crystal	space group	system	theory	remark	result	lab value
CuLaOSe	No. 129	neutral missing La atom, in the lanthanum-rich limit	r²SCAN	-	E_form 8.41 eV	-
iridarsenite (IrAs2)	P21/c	-	HSE06	-	calculated minimum direct band gap 1.61 eV; calculated E_g (with SOC) 1.34 eV	optical gap 1.0 eV (arsenopyrite type, powder, 298 K, approximate value, diffuse reflectance)
Al12Sc11TlN24	No. 6	(0 1 0) surface	r²SCAN	-	surface formation energy 1.71 J/m²	-
TiPtO4	No. 65	-	HSE06	-	volume per atom 10.5 Å^3/atom	-
CoAg2O5	No. 15	(1 0 -1) surface	r²SCAN	on (10−1), next to O	adsorption energy ΔE_ads of H2 dissociated into neighboring fragments, calculated with r2SCAN -4.21 eV	-
Al2Ni6Gd3	No. 229	-	r²SCAN	-	compression modulus 105 GPa	-
NbSeCl3	No. 13	-	evGW0	-	calculated electronic band gap 2.43 eV	-
InTa3	No. 223	-	RPBE	-	DFT (RPBE) adsorption energy for H* -0.88 eV; E_ads of OH (RPBE) -1.67 eV; ΔE(*H) − ΔE(*OH) (GGA-RPBE) 0.79 eV	-
Hf4SiC2	Cmcm	dilute Cu solute	r²SCAN	-	solution energy of Cu -0.05 eV; enthalpy of solution of Cu at saturation 0.08 eV; lattice volume change per dissolved copper atom -0.2 Å^3; heat of solution at saturation minus that from the element 0.13 eV	-
Ag3SbS4	No. 31	Ti at the Ag position	the study of a defect (r2SCAN, against HSE06's band edges)	-	mid-gap defect formation energy in the most favourable chemical-potential limit 1.84 eV	-
Mn7As10O18Br8	No. 2	scheme: MBD-FI, parts: layers	HSE06+TS (on r2SCAN+U+rVV10's structures)	-	HSE06+TS exfoliation energy 14.4 meV Å⁻²	-
Ag2S	No. 63	-	HSE06	-	formation energy -0.15 eV atom⁻¹	Ag2S (P21/c): formation enthalpy -32.6 kJ/mol
ErNbO4	C2/c	-	r²SCAN	-	ion-clamped dielectric constant 4.51; lowest optical phonon frequency at Γ 118 1/cm; wavenumber of the highest vibrational mode at the Brillouin zone center with TO–LO splitting 845 1/cm	-
SnHf36Si17C18	No. 187	-	r²SCAN	-	compression modulus 170 GPa	-
MgZnSnO4	P4322	(001) surface	r²SCAN	-	IP 6.34 eV	-
IrHfGe	No. 62	-	r²SCAN	-	G 96 GPa; elastic modulus 250 GPa	-
In8TcP7F48	No. 1	-	HSE06	-	calculated minimum direct band gap 2.06 eV	-
Al3Co5	No. 65	-	r²SCAN	-	G 115 GPa; elastic modulus 287 GPa	-
orthorhombic ZrSrO3	No. 62	-	HSE06	-	calculated minimum direct band gap 5.37 eV	-
Sc5Se4	No. 87	-	r²SCAN	-	compression modulus 63 GPa	-
Pt15MgSi8	No. 119	-	r²SCAN	-	volume per atom 15.6 Å^3/atom	-
HfAsSe	No. 71	-	r2SCAN+rVV10	-	ρ 9.23 g/cm³; energy above the convex hull of competing phases -9 meV/atom; atomisation energy per atom 5.37 eV atom⁻¹; density of states at the Fermi level 0.13 per eV per atom	-
LuBaLiS3	No. 12	-	RPA on RPBE's orbitals, for r2SCAN's lowest face	-	RPA surface energy 0.58 J/m²	-
GaFe5	No. 65	(0 1 0) surface	r²SCAN	-	surface formation energy 2.03 J/m²	-
Zn2Ge2SbP3	No. 5	-	r2SCAN+rVV10	-	formation energy -0.18 eV atom⁻¹	-
Al7In8Ag16BSe32	No. 82	-	HSEsol	-	magnetic moment 0.00 μB/atom	-
NiY2BaO5	No. 71	-	r2SCANh	-	volume per atom 13.6 Å^3/atom	volume 13.63 Å³/atom (294 K, diffraction)
KPrMo2O8	C2/c	-	r²SCAN	4f levels left out	calculated electronic band gap 3.78 eV	-
hexagonal Pd2Ge	-	(11-21) surface	r²SCAN	-	r2SCAN-calculated hydrogen adsorption energy ΔE_H -0.52 eV; r2SCAN E_ad(CO) -1.468 eV; atomic hydrogen adsorption energy minus CO adsorption energy from the r²SCAN meta-GGA 0.95 eV	-
WCaF6	No. 166	-	HSE06	the magnetic order is undecided	magnetic moment 0.25 μB/atom	-
HfAg2Ba2Se5	No. 12	-	r2SCAN+rVV10	-	calculated minimum direct band gap 0.79 eV	-
Ge4SiSe6	No. 9	(2 0 -1) surface	r2SCAN+rVV10	may be polar	surface formation energy 0.31 J/m²	-